Computed values

When BaNi2As2 (C2/m, no. 12) is calculated with DFT-PBEsol, the atomic volume is 19.4 Å3/atom. We ran DFT-r2SCAN on CdInSbTe (R3m, no. 160) and found that its atomic volume is 35.3 Å3/atom. When InGa2P2As (I-4m2, no. 119) (at a pressure of 1 GPa) is calculated with DFT-r2SCAN, the atomic volume is 22.5 Å3/atom. When AgCd2InSe2S2 (Fmm2, no. 42) is calculated with PET-OMat-S+D3(BJ) (machine-learned potential), the atomic volume is 26.4 Å3/atom. We ran DFT-PBEsol on Ti2GeSi2 (Immm, no. 71) and found that its atomic volume is 15.1 Å3/atom. We ran DFT (LDA) on Cr2Pt (Fd-3m, no. 227) and found that its atomic volume is 12.1 Å3/atom. We ran DFT-r2SCAN on zinc-blende CdSe (F-43m) and found that its atomic volume is 28.8 Å3/atom. Measurements on CdSe (P63mc) find a volume of 28.05 Å³/atom (diffraction). When SrAuBi (F-43m) is calculated with DFT-HSE06, the atomic volume is 30.2 Å3/atom. When SrAuBi (P63/mmc) is measured, the volume is 28.80 Å³/atom (diffraction). We ran DFT-PBEsol on MoPdNi2Ge2 (P4mm, no. 99) (-1% axial strain in the [001] direction) and found that its atomic volume is 13.3 Å3/atom. We ran GFN1-xTB (tight binding) on InGa2Al3P6 (Pmm2) and found that its atomic volume is 22.4 Å3/atom. We ran PET-OMat-S (machine-learned potential) on Pt3SiGe (Cmcm, no. 63) and found that its atomic volume is 15.9 Å3/atom. We ran PET-OMat-S (machine-learned potential) on wolframite-type scandium tantalate (-3% axial strain in the [010] direction) and found that its atomic volume is 11.8 Å3/atom. When rubidium hexachlorozirconate (R-3, no. 148) ((11-20)-plane biaxial strain: +3.6%) is calculated with HSE06+D3(BJ), the atomic volume is 29.4 Å3/atom. Experiment gives unstrained Rb2ZrCl6 (Fm-3m) a volume of 29.29 Å³/atom (diffraction). When Mo2VC (P63/mmc, no. 194) is calculated with PET-OMat-S (machine-learned potential), the atomic volume is 13.2 Å3/atom. When RbPbTlBr6 (P312, no. 149) ((11-20)-plane biaxial strain: -0.75%) is calculated with r²SCAN+rVV10, the atomic volume is 38.2 Å3/atom. When MoPt2-type VNi2 (+3% axial strain in the [001] direction) is calculated with HSE12s, the atomic volume is 11.0 Å3/atom. Experimentally, unstrained VNi2 (Immm) has a volume of 11.57 Å³/atom (diffraction). When LaYPtPd (F-43m) is calculated with PET-OMat-S (machine-learned potential), the atomic volume is 23.3 Å3/atom. We ran DFT-HSE06 on TiGaB (P-6m2, no. 187) and found that its atomic volume is 12.1 Å3/atom. When Fr2MoCuI6 (Fm-3m) (at 1 GPa) is calculated with DFT-r2SCAN (remark: not the ground state), the atomic volume is 37.0 Å3/atom. When ZrScRh10 (C2/m, no. 12) is calculated with HISS, the atomic volume is 14.3 Å3/atom. When Ta4Mo (R-3m, no. 166) (+0.75% axial strain in the [11-20] direction) is calculated with DFT-r2SCAN, the atomic volume is 17.5 Å3/atom. When W4NbC5 (Amm2, no. 38) is calculated with vdW-DF2, the atomic volume is 11.4 Å3/atom. When BaPbWO6 (P312, no. 149) (at a pressure of 4 GPa) is calculated with PET-OMat-S (machine-learned potential), the atomic volume is 16.4 Å3/atom. We ran DFT-r2SCAN on Cu3TaSeS2Te (Cm, no. 8) and found that its atomic volume is 22.6 Å3/atom.